First-principles data

K2Cr3SbO8 (P21/c) was studied in r2SCAN+U, where its volume equals 14 Å³/atom.

Th2Au (I4/mcm) was studied in DFT-r2SCAN, where its volume equals 28 Å³/atom. Experimentally, it has a volume of 27.79 Å³/atom (diffraction).

Within r2SCAN+U, Fe₂NiF₈ (#12) is found to have a density of 3.92 g/cm³ and an energy above competing phases of 81 meV/atom.

BaPb2F6 (P-62c) was studied in HSEsol, where its energy of formation equals -2.9 eV/atom.

Within PBE0, RbAlW2O8 (P-1) is found to have a computed least direct gap of 6.50 eV and a density of 5.69 g/cm³.

SrGeIrO₆ (#149) was studied in DFT-r2SCAN, where its density equals 6.16 g/cm³, its energy above competing phases equals 4 meV/atom and its cohesive energy equals 5.03 eV/atom.

Within DFT-r2SCAN, cubic Rb₂Te is found to have an energy of formation of -1.2 eV/atom.

Within DFT-r2SCAN, Fe₃CoLi₂O₈ (#13) is found to have a volume of 10 Å³/atom.

SrBeO₄H₄ (#4) was studied in r2SCAN+rVV10, where its energy of formation equals -1.9 eV/atom.

Within DFT-PBE, Fe2AlB2 (Cmmm) is found to have a computed band gap of 0.0 eV. As measured, it has a band gap of 0 eV (metallic, no gap).

CuCaSr (#62) was studied in DFT-r2SCAN, where its width of the middle 80% of the filled Cu d states equals 0.20 eV.

Fe5SiB2 (I4/mcm) was studied in DFT-r2SCAN, where its computed band gap equals 0.0 eV. When Fe5SiB2 (I4/mcm) is measured, the band gap is 0 eV (metallic, no gap).

Sr2CrRuO6 (R-3) was studied in DFT-r2SCAN, where its density equals 6.02 g/cm³, its energy above competing phases equals -48 meV/atom and its cohesive energy equals 5.47 eV/atom.

GaTl₂CsF₆ (#2) was studied in DFT-HSE06, where its volume equals 19 Å³/atom.

Within DFT-r2SCAN, MoWNaO₆ (#99) is found to have a volume of 12 Å³/atom.

Hf₂N₂S (#164) was studied in DFT-HSE06, where its computed least direct gap equals 2.98 eV, its density equals 9.74 g/cm³ and its energy above competing phases equals 17 meV/atom.